First-principles data

We ran r2SCAN+rVV10 on Cr2SbTe6 (P-31m) and found that its atomic volume is 27.7 Å3/atom.
When Ca4Pt (Pm-3m) is calculated with r2SCAN, the PDOS(EF) of calcium 3d orbitals per eV per atom of Ca is 0.49 and the PDOS(EF) of platinum 5d orbitals per eV per atom of Pt is 0.068.
When Fe2IrNi (Cmmm) is calculated with r2SCAN, the net magnetization is 0.00 μ_B/atom.
When O8TeTi3 (P1) is calculated with r2SCAN, the ⟨q_Bader⟩(Ti) is 2.28 e, the ⟨q_Bader⟩(Te) is 2.51 e and the ⟨q_Bader⟩(O) is -1.17 e.
We ran r2SCAN+rVV10 on HoRbSSe (R3m) (remark: 4f levels left out) and found that its E_hull is 5 meV per atom and its D_calc is 5.34 g/cm^3.
When Fe6RhSi (P4/mmm) is calculated with r2SCAN, the EFG tensor eigenvalue Vzz for Rh is -0.38 ×10²¹ V/m², the quadrupole asymmetry parameter for rhodium is 0.00, the EFG tensor eigenvalue Vzz for Si is 0.20 ×10²¹ V/m² and the quadrupole asymmetry parameter for silicon is 0.00.
When C14H12BrClOS (P1) is calculated with r2SCAN, the bandgap (r2SCAN, SOC not included) is 3.64 eV.
We ran HSE06 on O4VY (Cmcm) and found that its calculated smallest valence-to-conduction band separation at the same k-point is 4.89 eV and its calculated Eg^SOC is 4.88 eV. Experimentally, O4VY (I41/amd) has a band gap of 3.78 eV (optical absorption) and an optical gap of 3.78 eV (at an unstated temperature, by optical absorption, on a single crystal).
We ran r2SCAN on S3Zr8 (C2/m) and found that its mean Bader atomic volume of zirconium is 19.1 Å^3 and its mean Bader atomic volume of sulfur is 20.6 Å^3.
We ran r2SCAN on HfCuGe (I4/mmm) and found that its average interband contribution to Im(ε) in the 800–2500 nm range is 19.
When Au10CaLa (Pmmm) is calculated with r2SCAN, the density of states at the Fermi level is 0.43 per eV per atom.
We ran r2SCAN+U on Li2Fe(AsO4)(CO3) (P21/m) and found that its atomic volume is 11.7 Å3/atom.